Simulation summary

When TbB2 (P6/mmm) is measured, a = 3.29, c = 3.878 Å (AlB2 type).
Task: estimate the PBE+D3 result for TbB2 (P6/mmm).
Answer: lattice constant a 3.271 Å and lattice constant c 3.877 Å

Experiment gives Tm (P63/mmc) a bulk modulus of 45.6 GPa (298 K).
Task: estimate the revPBE result for hcp Tm (P63/mmc).
Answer: bulk modulus 43 GPa

When Mn3O4 (I41/amd) is measured, the ordered moment is 4.65 μB (for Mn, the largest, on the Mn²⁺ site, at 4.2 K, by neutron diffraction).
Task: estimate the r2SCAN result for Mn3O4 (trimanganese tetraoxide) (I4_1/amd).
Answer: spin moment of Mn 3.91 μB

Experiment gives TbN (Fm-3m) a volume of 15.01 Å³/atom (diffraction).
Q: What does HSE06+D3 give for TbN (terbium nitride) (Fm-3m)?
A: The volume is 14.4 Å³ per atom.

In experiments on Ca4Al6WO16 (I-43m), a = 9.29 Å (diffraction).
Task: estimate the PBE result for aluminate sodalite Ca4Al6WO16 (I-43m).
Answer: lattice constant a 9.451 Å

Task: estimate the PBE result for ZrPd (Cmcm).
Answer: volume 19.3 Å³ per atom

As measured, MnCO3 (R-3c) has a volume of 10.32 Å³/atom (diffraction).
Task: estimate the optB86b-vdW result for rhodochrosite (manganese carbonate) (R-3c).
Answer: volume 10.2 Å³ per atom

Task: estimate the r2SCAN result for Tl3VS4 (thallium vanadium sulfide) (I-43m).
Answer: energy of formation -0.74 eV per atom

Experiment gives Fe3Pt (Pm-3m) an ordered moment of 2.7 μB (for Fe) and an ordered moment of 0.5 μB (Cu3Au type, for Pt, 4.2 K, atomically ordered).
Q: What does B3LYP give for L12 Fe3Pt (Pm-3m)?
A: The spin moment of Fe is 3.25 μB and the spin moment of Pt is 0.29 μB.

Task: estimate the BLYP result for Fe2Ge3 (P-4c2).
Answer: spin moment of Fe 0.89 μB

As measured, MgO (Fm-3m) has a bulk modulus of 164 GPa.
Task: estimate the r2SCAN, Reuss's bound at 300 K result for periclase (magnesium oxide).
Answer: bulk modulus 158 GPa

In the lab, Ca(OH)2 (P-3m1) shows a formation enthalpy of -986.09 kJ/mol (portlandite, 298 K).
Q: What does r2SCAN0 give for portlandite (slaked lime)?
A: The energy of formation is -2.04 eV per atom.

Experiment gives HgIn2S4 (Fd-3m) a band gap of 2.0 eV (spinel).
Q: What does r2SCANh give for HgIn2S4 (Fd-3m) (on the r2SCAN structure)?
A: The computed band gap is 1.48 eV.

Task: estimate the vdW-DF-cx result for Ba2CuTeO6 (C2/m).
Answer: spin moment of Cu 0.52 μB

Task: estimate the RPBE result for Ag4V2O7 (silver pyrovanadate) (Pbca) (remark: it relaxed far from the starting structure).
Answer: lattice constant a 11.860 Å, lattice constant b 16.495 Å and lattice constant c 20.803 Å

Q: What does vdW-DF2 give for Na2In2SiS6 (Cc)?
A: The lattice constant a is 12.470 Å, the lattice constant b is 7.854 Å, the lattice constant c is 12.674 Å and the cell angle β is 109.10 degrees.